DFT results

With GGA-PBEsol, we obtain for SnSi5 in P3m1 an atomic volume of 22.2 Å³/atom.

With GGA-PBE, we obtain for MnAgP in P-62m (remark: not the ground state) an atomic volume of 16.4 Å³/atom.

Calculations on TiPdZn2 in P4/mmm with GGA-PBEsol yield an atomic volume of 14.4 Å³/atom.

With GGA-PBEsol, we obtain for AlB2-type VB2 (+0.8% uniaxial strain along [1-100]) an atomic volume of 7.7 Å³/atom. As measured, unstrained VB2 (P6/mmm) has a volume of 7.93 Å³/atom (295 K, diffraction).

With PET-OMAD-S (machine-learned potential), we obtain for rocksalt BaO in Fm-3m an atomic volume of 20.9 Å³/atom.

Calculations on Sn3Si2C in I-4m2 with r2SCAN meta-GGA yield an atomic volume of 23.2 Å³/atom.

Calculations on beta-InSe in P6_3/mmc with PET-OMat-S+D3(BJ) (machine-learned potential) yield an atomic volume of 29.5 Å³/atom.

With MACE-MPA-0 (machine-learned potential), we obtain for SrCo2As2 in I4/mmm an atomic volume of 18.4 Å³/atom.

Calculations on Al4As3Sb in Pmm2 with GGA-PBEsol (remark: doubtful) yield an atomic volume of 24.4 Å³/atom.

With PET-MAD-S 1.6 (machine-learned potential), we obtain for Li2Ca4ZnCd in R-3m (+3% biaxial strain in the (0001) plane) an atomic volume of 29.0 Å³/atom.

With SevenNet-0 (machine-learned potential), we obtain for Hf2Co12P7 in P-6 an atomic volume of 11.6 Å³/atom.

With GFN1-xTB (tight binding), we obtain for β-Sn an atomic volume of 22.2 Å³/atom. As measured, it has a volume of 27.05 Å³/atom (diffraction).

Calculations on CuWO3 in Pm-3m with GGA-PBE yield an atomic volume of 11.7 Å³/atom.

Calculations on Pb2ZrSnO6 in Pmm2 with MACE-MPA-0 (machine-learned potential) yield an atomic volume of 14.8 Å³/atom.

Calculations on Ge5C3 in Cm (+1.5% biaxial strain in the (001) plane) with GFN1-xTB (tight binding) yield an atomic volume of 15.7 Å³/atom.

Calculations on Ga5AlN6 in P31m (-0.75% biaxial strain in the (0001) plane) with GGA-PBE yield an atomic volume of 11.4 Å³/atom.